Simulation summary

We ran GGA-PBEsol on cristobalite-type boron orthophosphate (under 3 GPa) and found that its wavenumber of the lowest-lying optical phonon at the Brillouin zone centre (negative if imaginary) is 241.4 cm^-1, its lattice thermal conductivity (κ_xx + κ_yy + κ_zz)/3 at 300 K is 55.18 W m-1 K-1, its phonon thermal conductivity perpendicular to the c-axis at 300 K is 56.80 W m-1 K-1 and its average lattice thermal conductivity of the isotopically pure crystal at 300 K is 55.46 W m-1 K-1.
We ran GGA-PBEsol on L12 Ni₃Ge ([111] axis strained uniaxially by +1.6%) (remark: doubtful) and found that its density of states within about 0.2 eV of the Fermi energy is 0.484 states/eV per atom.
We ran GGA-PBEsol on Nb2AlC MAX phase (P63/mmc) (at 4 GPa) and found that its volume per atom is 14.0 Å³ per atom.
We ran GGA-PBEsol on tetragonal Zn₂SSe (P4̄m2) (under biaxial strain of +3% in the (001) plane) and found that its compression modulus is 65 GPa.
When rhombohedral InBP₂ (R3m) is calculated with GGA-PBEsol, the Debye temperature (elastic) is 397.5 K.
We ran PBE+D3(BJ) on rock-salt magnesium monoxide ([001], [110] shear strain component = +1.12%) and found that its strain energy per atom is 0.563 meV per atom and its tangential stress is 1.692 GPa.
We ran LDA on cubic Li₄ClF₃ (Pm3̄m) (remark: doubtful: the cell and its end members may not have kept one structure) and found that its enthalpy of mixing ΔH_mix from the Fm3̄m end members LiF and LiCl is 173.3 meV per atom.
When padmaite (PdBiSe) is calculated with GGA-PBEsol, the volume per atom is 22.1 Å³ per atom.
We ran r²SCAN on Sr2HgN2 (I4/mmm) and found that its volume per atom is 20.4 Å³ per atom.
We ran GW (G0W0@PBE) on rock-salt potassium bromide (Fm3̄m) and found that its calculated energy band gap is 7.12 eV. As measured, it has a band gap of 7.6 eV.
When kotulskite (PdTe) (P63/mmc) (-0.75% biaxial strain in the (0001) plane) is calculated with GGA-PBEsol, the unit-cell edge length a is 4.128 Å, the lattice parameter c is 5.657 Å, the density is 9.310 g/cc, the avg. NN distance r_NN is 2.771 Å, the minimum distance from Te to its nearest neighbors is 2.771 Å and the maximum first-shell Te–neighbour separation r_max is 2.771 Å. When unstrained PdTe (NiAs type, P63/mmc) is measured, a = 4.14 Å. When unstrained PdTe (kotulskite, nickeline type, P63/mmc) is measured, the density is 9.18 g/cm³.
When hexagonal Ru-Cu compound Ru₃Cu (P6̄m2) is calculated with GGA-PBEsol, the compression modulus is 278 GPa.
When RuCu2Al (F-43m) is calculated with MACE-MPA-0 (machine-learned potential), the wavenumber of the lowest-lying optical phonon at the Brillouin zone centre (negative if imaginary) is 160.8 cm^-1.
We ran GGA-PBE on trigonal SrGaSiH (P3m1) (under biaxial strain of +1% in the (0001) plane) and found that its volume per atom is 19.4 Å³ per atom. Measurements on unstrained SrGaSiH (P3m1) find a volume of 19.00 Å³/atom (diffraction).
We ran MS2 on hexagonal niobium monoarsenide (NbAs) (P6̄m2) and found that its calculated energy band gap is 0.00 eV. In experiments on NbAs (I41md), the band gap is 0 eV (metallic, no gap).
When zinc-blende ZnSe (under biaxial strain of +2% in the (001) plane) is calculated with GGA-PBEsol, the density is 5.293 g/cc, the avg. NN distance r_NN is 2.451 Å, the minimum distance from Zn to its nearest neighbors is 2.451 Å, the maximum first-shell Zn–neighbour separation r_max is 2.451 Å and the relative change in the (001) interplanar spacing is -2.436 %. Experimentally, unstrained ZnSe (cubic, F-43m) has a density of 5.262 g/cm³ (single crystal, 298 K).
We ran GGA-PBEsol on B11 TiAg (P4/nmm) (+3% (001) biaxial strain, out-of-plane dimension fixed) (remark: doubtful) and found that its average Fermi velocity is 2.783 10⁵ m/s and its strain energy per atom is 22.96 meV per atom.
When trigonal BaAlGeH (P3m1) is calculated with r2SCAN+rVV10, the calculated energy band gap is 0.99 eV.
When rhombohedral NaNCO (R3m) is calculated with PET-MAD-S 1.6 (machine-learned potential), the volume per atom is 13.9 Å³ per atom. In the lab, it shows a volume of 13.93 Å³/atom (diffraction).
When zinc-blende InP (F-43m) (-1% biaxial strain in the (001) plane) is calculated with GGA-PBEsol, the density is 4.804 g/cc, the avg. NN distance r_NN is 2.539 Å, the minimum distance from In to its nearest neighbors is 2.539 Å, the maximum first-shell In–neighbour separation r_max is 2.539 Å and the relative change in the (001) interplanar spacing is 1.105 %. In the lab, unstrained InP (F-43m) shows a density of 4.79 g/cm³ (theoretical density).
We ran LDA on Al3Ag (P4/mmm) (remark: doubtful) and found that its average Fermi velocity is 9.544 10⁵ m/s.
We ran GGA-PBE on tetragonal Ta-Rh-Al compound Ta₂RhAl₅ (P4/mmm) and found that its density of states within about 0.2 eV of the Fermi energy is 0.592 states/eV per atom.
We ran GGA-PBEsol on 6H-carborundum (under biaxial strain of +1.6% in the (112̄0) plane) and found that its unit-cell edge length a is 3.114 Å, its lattice parameter c is 15.36 Å, its density is 3.131 g/cc, its avg. NN distance r_NN is 1.896 Å, its minimum distance from Si to its nearest neighbors is 1.896 Å and its maximum first-shell Si–neighbour separation r_max is 1.921 Å. When unstrained SiC (6H, P63mc) is measured, the density is 3.21 g/cm³ (calculated from cell, X-ray). When unstrained SiC (hexagonal, P63mc) is measured, a = 3.081, c = 15.117 Å (300 K).
We ran GGA-PBE on PtS (P42/mmc) (remark: doubtful) and found that its hole eff. mass (directional harmonic avg.) is 0.433 m₀.